Calculated properties

| compound | symmetry | system | functional | remark | result | experiment |
|---|---|---|---|---|---|---|
| lutetium monogermanide | Cmcm, #63 | - | PBEsol | - | electrical resistivity of a square nanowire 8 nm wide at 300 K 16.5 micro-ohm cm | - |
| CsLiS | P4/nmm, #129 | gap: G0W0 | the Bethe-Salpeter equation (on r²SCAN's bands, from G0W0's gap) | - | calculated E_opt (lowest bright exciton, QP gap from G0W0) 3.98 eV | - |
| SeO2 | P212121 | - | the Bethe-Salpeter equation (on r²SCAN's bands) | - | BSE binding energy of the lowest singlet exciton 1.210 eV; energy of the first bright exciton relative to the lowest singlet exciton 16 meV; energy of the first non-dark singlet exciton relative to the lowest singlet 16 meV; total oscillator strength of the first bright excitonic transition 2.16 per nm³; oscillator strength of the first bright exciton along its strongest polarization direction 6.5 per nm³; singlet–triplet exchange splitting of the lowest exciton 417.2 meV | - |
| KB2F7 | C2, #5 | - | r²SCAN+rVV10 | - | formation energy with respect to competing phases 21 meV atom⁻¹ | - |
| K5BiMoO4 | P2_1, #4 | - | r2SCAN | - | ΔH_f -1.63 eV atom⁻¹ | - |
| Pb2YSbO6 | Fm-3m, #225 | - | r2SCAN | - | D_calc 8.28 g cm⁻³; formation energy with respect to competing phases 66 meV atom⁻¹; E_coh 4.95 eV atom⁻¹ | - |
| FeNiSi2 | P2_1, #4 | - | r2SCAN | - | magnetic moment 0.00 μB/atom | - |
| potassium hexafluoroaurate(V) | R-3, #148 | - | r2SCAN | - | mean atomic volume 14.7 Å3/atom | KAuF6 (R-3m): volume 14.83 Å³/atom (diffraction) |
| PbY2Te4 | P2/m | - | G0W0 with spin-orbit coupling | - | calculated bandgap 1.74 eV | - |
| niobium dioxide fluoride | Pmma, #51 | - | r2SCAN | without LO-TO splitting | highest-frequency Γ mode without LO–TO splitting 939 1/cm | - |
| Li2Zn2Ga3P5 | I-4m2, #119 | - | r²SCAN+rVV10 | - | mean atomic volume 17.7 Å3/atom | - |
| Th2RhSiP | P6_3/mmc, #194 | - | r2SCAN | - | magnetic moment 0.00 μB/atom | - |
| Sn2TeCl2 | R-3m, #166 | - | r²SCAN+rVV10, averaged at 300 K | - | direction-averaged hole mass 0.85 m0 | - |
| tetragonal perovskite RbTaO3 | P4mm | - | r2SCAN | - | ΔH_f -2.83 eV atom⁻¹ | - |
| Na2ThSb2 | P-3m1, #164 | temperature: 600, carriers: holes, doping: 19 | r2SCAN | - | ratio of POP to total scattering rate for holes in the pristine crystal at T = 600 K 94 %; hole conductivity σ_p from AMSET (10¹⁹ holes/cm³, 600 K) 27 S/cm; hole deformation potential 2.0 eV; ε_∞ used in AMSET 10.3 | - |
| Tl3YF6 | Fm-3m, #225 | - | HSE06 | - | electronic contribution to the dielectric constant 2.67; min. optical phonon freq. (Γ point) -101 1/cm; highest zone-centre vibrational frequency including the LO shift 492 1/cm | - |
| AuCrSe2 | R-3m, #166 | - | r²SCAN+rVV10 | - | magnetic moment 0.00 μB/atom | - |
| Mg6PdCd2 | P-62m, #189 | - | PBEsol | - | bulk resistivity at room temperature 8.2 micro-ohm cm | - |
| SrSnSb2 | P4/mmm | - | r²SCAN+rVV10, from the optical spectrum | - | conduction-electron plasma energy 6.84 eV | - |
| LiMgF3 | R3c, #161 | - | r2SCAN | - | ΔH_f -3.56 eV atom⁻¹ | - |
| indium monobromide | P4/nmm, #129 | - | r2SCAN | - | electron effective mass for density of states calculations 0.63 m0; m*_e along the lightest axis 0.21 m0; largest principal value of the conduction-band effective mass tensor 0.30 m0; splitting between the lowest and next conduction bands at the conduction band minimum 0.11 eV; density of states effective mass of holes m_dh 0.56 m0; minimum eigenvalue of the hole effective-mass tensor 0.27 m0 | - |
| K2TeI2Cl4 | I4/m, #87 | - | r²SCAN+rVV10 | - | static dielectric constant 7.9 | - |
| terbium monotelluride | P6_3/mmc, #194 | - | r2SCAN | - | ΔH_f -1.55 eV atom⁻¹ | TbTe (Fm-3m): formation enthalpy -340 kJ/mol (powder, 298 K, EMF of concentration cells) |
| LiYSe2 | P3m1 | - | r²SCAN+rVV10 | - | ΔH_f -1.95 eV atom⁻¹ | - |
| Na2LiAlF6 | I41/acd | - | PBE0 | - | calculated bandgap 9.80 eV | - |
| IrBe2Al | Fm-3m, #225 | - | r2SCAN | - | spectral width of the hyperbolic region 0.00 eV; chroma in the L*a*b* color space 26; L* 75; red–green coordinate a* 25; yellowness (b*) 10; minimum plasma frequency over polarization directions 7.74 eV | - |
| Te2ICl | C2/m, #12 | - | HSE06+D3 | - | mean atomic volume 32.4 Å3/atom | - |
| Heusler ErAg2In | - | - | r2SCAN | - | D_calc 10.08 g cm⁻³; formation energy with respect to competing phases -30 meV atom⁻¹; density of states at the Fermi level 0.33 per eV per atom | - |
| LiI3 | C2, #5 | - | r²SCAN+D4 | - | electron effective mass for density of states calculations 1.30 m0; smallest vertical gap to the next band up among states near the conduction band edge 3.86 eV; m*_e along the lightest axis 0.07 m0; largest principal value of the conduction-band effective mass tensor 7.93 m0; splitting between the lowest and next conduction bands at the conduction band minimum 3.94 eV; density of states effective mass of holes m_dh 3.95 m0 | - |
| BiGaO3 | R3c, #161 | - | HSE06 | - | electronic contribution to the dielectric constant 5.11; min. optical phonon freq. (Γ point) 76 1/cm; highest zone-centre vibrational frequency including the LO shift 703 1/cm | - |
| ZrSn(BO3)2 | R-3, #148 | - | r²SCAN+rVV10 | - | mean atomic volume 12.0 Å3/atom | - |
| Ir3Sn7 | Im-3m, #229 | - | r2SCAN | - | mean atomic volume 20.9 Å3/atom | volume 20.45 Å³/atom (diffraction) |